First-principles data

Ba3Th2NpN6 in C2/m was studied in r²SCAN, where its V/N equals 19.0 Å3/atom.

Within r²SCAN, orthorhombic Ga$_9$Rh$_4$Sc$_{11}$ in Cmmm, No. 65 is found to have a V/N of 18.2 Å3/atom.

As measured, Li3TbBi2 (P-3m1) has a volume of 22.48 Å³/atom (200 K, diffraction). Li3TbBi2 in P-3m1 was studied in r²SCAN, where its V/N equals 22.7 Å3/atom.

tetragonal AlAgY$_2$ in P4/mmm, No. 123 was studied in r²SCAN, where its V/N equals 23.8 Å3/atom.

rhombohedral AuIr$_2$RhLa$_6$ in R3, No. 146 was studied in r²SCAN, where its V/N equals 31.5 Å3/atom.

Within r²SCAN+rVV10, tetragonal Sr$_2$Ge$_2$Bi in P4/mbm, No. 127 is found to have a V/N of 28.4 Å3/atom.

Within r²SCAN, monoclinic Au$_2$Pd$_6$Mg in C2/m, No. 12 is found to have a V/N of 15.6 Å3/atom.

Within r²SCAN, trigonal EuPbTeO$_6$ in P312, No. 149 is found to have a V/N of 14.9 Å3/atom.

Within r²SCAN, tetragonal PdNi$_3$Sr$_2$Ge$_4$ in P$\bar{4}$m2, No. 115 is found to have a V/N of 17.8 Å3/atom.

In experiments on AgIn5Se8 (P-42m), the volume is 27.86 Å³/atom (diffraction). Within r²SCAN+rVV10, AgIn5Se8 in C2 is found to have a V/N of 28.3 Å3/atom.

Co3Ni4Ir in C2/m was studied in r²SCAN, where its V/N equals 11.2 Å3/atom.

Within r²SCAN+rVV10, monoclinic Bi$_3$Pd$_2$Ca$_2$ in C2/m, No. 12 is found to have a V/N of 25.4 Å3/atom.

Within r²SCAN+rVV10, C26H36N2O6P2 in P-1 is found to have a V/N of 8.8 Å3/atom.

monoclinic MgBiSe$_2$I in C2/m, No. 12 was studied in r²SCAN+rVV10, where its V/N equals 28.0 Å3/atom.

orthorhombic RhCdNa$_2$F$_8$ in Cmmm, No. 65 was studied in r²SCAN, where its V/N equals 14.2 Å3/atom.

Within r²SCAN, tetragonal Cu$_6$YSi$_2$ in P4/mmm, No. 123 is found to have a V/N of 13.8 Å3/atom.

Within r²SCAN, trigonal TbGdO$_2$Se in P3m1, No. 156 is found to have a V/N of 17.8 Å3/atom.

Within r²SCAN, hexagonal Cu$_3$Mg$_3$Y in P6$_3$/m, No. 176 is found to have a V/N of 18.5 Å3/atom.

rhombohedral Ru$_2$NiY$_4$ in R$\bar{3}$m, No. 166 was studied in r²SCAN, where its V/N equals 22.0 Å3/atom.

Within r²SCAN, trigonal IrRh$_2$Hf$_3$ in P$\bar{3}$m1, No. 164 is found to have a V/N of 17.3 Å3/atom.

Within r²SCAN, HfPd12In3 in P4/mmm is found to have a V/N of 15.9 Å3/atom.

tetragonal Ru$_2$VTi$_3$ in P4/mmm, No. 123 was studied in r²SCAN, where its V/N equals 14.9 Å3/atom.

Within r²SCAN+U+rVV10, triclinic Cr$_3$H$_9$S$_2$O$_{15}$ in P1, No. 1 is found to have a V/N of 8.7 Å3/atom.

Within r²SCAN, tetragonal AlCr$_2$ in I4/mmm, No. 139 is found to have a V/N of 13.4 Å3/atom.